DFT results

Within r²SCAN with the coupling to phonons, Nb5Si3 in I4/mcm (spin-orbit: if heavy) is found to have a r2SCAN electronic specific heat coefficient γ, including any spin-orbit correction of 8.93 mJ/(mol K²).

The (131) surface of Ta2W2B in Cmcm was studied in r²SCAN, where its γ_surf equals 3.46 J/m².

BeSiP2 in Pca21 was studied in r²SCAN, where its high-frequency dielectric constant ε∞ equals 8.78, its wavenumber of the lowest optical phonon at the Γ point equals 110 cm-1, its max. Gamma-point phonon frequency (incl. LO/TO splitting) equals 613 cm-1 and its mean polar phonon frequency equals 462 cm-1.

The (010) surface of Cs2ZrBi2 in Ibam was studied in r²SCAN, where its ionization potential (IP) equals 2.38 eV.

ScZr4NbN6 in C2/m was studied in GGA-PBEsol, where its formation enthalpy equals -1.86 eV per atom.

Within a photodiode's simulation (drift-diffusion, with HSE06's gap and AMSET on r²SCAN's bands), Zn2GeSiAs4 in I-4 (wavelength: 630, thickness: 500, diameter: 5, bias: 0, gap: HSE06, bands: semilocal) is found to have a PD bandwidth of 83.92 GHz, a quantum efficiency at a wavelength of 630 nm of 83 %, a bandwidth-efficiency product (BEP) of 69.84 GHz and a photodiode saturation current density of 20911.5 A/cm².

Gd2W3O12 in P213 was studied in HSE, where its high-frequency dielectric constant ε∞ equals 2.47, its wavenumber of the lowest optical phonon at the Γ point equals 34 cm-1, its max. Gamma-point phonon frequency (incl. LO/TO splitting) equals 1032 cm-1 and its width of the negative-permittivity region between 770 and 1250 cm⁻¹ equals 127 cm-1.

Within r²SCAN with the gap of HSE06, with independent particles, WO3 in R-3c (gap: HSE06) is found to have a layer thickness d (OD = 3, λ = 193 nm) of 54 nm, a real part of the film's complex refractive index at 193 nm of 1.48 and an imaginary part of the film's refractive index at 193 nm of 2.04.

Within HSE, AgMgBeAlTe4 in Pc is found to have a formation enthalpy of -0.62 eV per atom.

CuAl2Si2As5 in P1 was studied in r²SCAN, where its volume per atom equals 21.4 Å³ per atom.

Hg2GeTe4 in I-4 (temperature: 600, bands: hse06, carriers: holes, doping: 19) was studied in strained cells' levels (r²SCAN, without spin-orbit coupling), where its hole deformation potential equals 2.7 eV.

PtGeTe in P213 (carriers: electrons) was studied in HSE06 with spin-orbit coupling where it matters, over all directions, where its me* equals 0.95 m₀.

Within r²SCAN+U, Ac2Cu2O5 in Ima2 (remark: without scattering by spins) is found to have a lattice thermal conductivity along the a axis at 300 K from the Boltzmann transport equation with r2SCAN+U of 2.11 W m⁻¹ K⁻¹, a b-axis κL at 300 K from the phonon BTE with r2SCAN+U of 2.42 W m⁻¹ K⁻¹, a c-axis lattice thermal conductivity at 300 K from the Boltzmann transport equation with r2SCAN+U of 2.57 W m⁻¹ K⁻¹, a phonon thermal conductivity κph in the direction where it is highest, from the Boltzmann equation with r2SCAN+U at 300 K of 2.57 W m⁻¹ K⁻¹ and an average lattice thermal conductivity of the isotopically pure crystal at 300 K (BTE, r2SCAN+U) of 2.37 W m⁻¹ K⁻¹.

Within r²SCAN, harmonic, alpha-B6O is found to have a min. optical phonon freq. at Γ (DFT-r2SCAN, neg. if imag.) of 383 cm-1, a highest zone-centre mode frequency from r²SCAN, neglecting LO–TO splitting of 1152 cm-1, a lowest r2SCAN phonon frequency at zone-boundary points q = G/2 (negative if imaginary) of 271 cm-1, a r2SCAN most negative phonon frequency (0 if no imaginary modes) of 0 cm-1, a max. phonon freq. (r2SCAN) of 1166 cm-1 and a first moment of the normalized r2SCAN phonon density of states of 750 cm-1.

Within r²SCAN with the gap of HSE06, with independent particles, KTaN2 in I-42d (gap: HSE06, wavelength: 248, period: 100, width: 30, height: 150) is found to have a real part of the film's complex refractive index at 248 nm of 2.29 and an imaginary part of the film's refractive index at 248 nm of 1.68.

Within r²SCAN, WSi12As6 (01-18) in R-3 (remark: perhaps lowered by a distortion) is found to have a γ_surf of 0.50 J/m².

Within DD-RSH-CAM with spin-orbit coupling, Cd4Te3Se in P-43m is found to have a computed band gap Eg of 1.57 eV.

MgAl3NOF12 in Cm was studied in HSE06+D3, where its total magnetic moment per atom equals 0.00 μ_B/atom.

Within vdW-DF-cx, K2PdPoSe in Imm2 is found to have a volume per atom of 30.4 Å³ per atom.

WMoO4 in Cmmm was studied in r²SCAN+U, where its Λ50 (r2SCAN+U phonon BTE, 300 K) equals 71.3 nm and its r2SCAN+U BTE 4ph share of heat-carrying phonon scattering at T = 300 K equals 3.3 %.

The (001) surface of AgHg2AlTe4 in I-42m was studied in r²SCAN+rVV10, where its ionization potential (IP) equals 5.34 eV.

Within HSE, SrZrO3 in Pnma is found to have a computed smallest direct gap of 5.34 eV.

Within r²SCAN, Mg3Ta3Nb3O11 in P3m1 is found to have a density of 7.52 g/cm^3, an E_compound − E_competing phases of 0 meV/atom and a cohesive energy per atom of 6.66 eV per atom.

Within r²SCAN, K2GeH2 in P-1 is found to have a density of 1.60 g/cm^3, an E_compound − E_competing phases of 139 meV/atom, a cohesive energy per atom of 2.17 eV per atom and a density of states at the Fermi level of 0.22 per eV per atom.

LaNiH4 in Cmcm was studied in r²SCAN, where its density equals 5.87 g/cm^3, its E_compound − E_competing phases equals -11 meV/atom, its cohesive energy per atom equals 3.54 eV per atom and its density of states at the Fermi level equals 0.17 per eV per atom.

FeB-type TiSi in Pnma was studied in r²SCAN, where its formation enthalpy equals -0.79 eV per atom. When TiSi (Pnma) is measured, the formation enthalpy is -164.6 kJ/mol (298 K).

Within HSE, TeO2 in Fdd2 (remark: without LO-TO splitting) is found to have a top zone-centre optical mode of 791 cm-1. As measured, TeO2 (P41212) has a highest zone-centre phonon of 786 cm⁻¹ (at 85 K, by Raman scattering, on a single crystal).

Within r²SCAN, HfAl3C3 in P63/mmc is found to have a volume per atom of 11.5 Å³ per atom.

Within r²SCAN, Ge5Se6 in C2/m is found to have a total magnetic moment per atom of 0.00 μ_B/atom.

Within HSE06, on the structure from r²SCAN+U, YFeO3 in P63cm is found to have a high-frequency dielectric constant ε∞ of 4.45.

Within r²SCAN+U, Ag3Cr7O12 in P63/mcm (remark: the magnetic order is undecided) is found to have a total magnetic moment per atom of 0.00 μ_B/atom.

Tb2Fe3Al (10-12) in P63/mmc was studied in r²SCAN, where its work function equals 3.01 eV.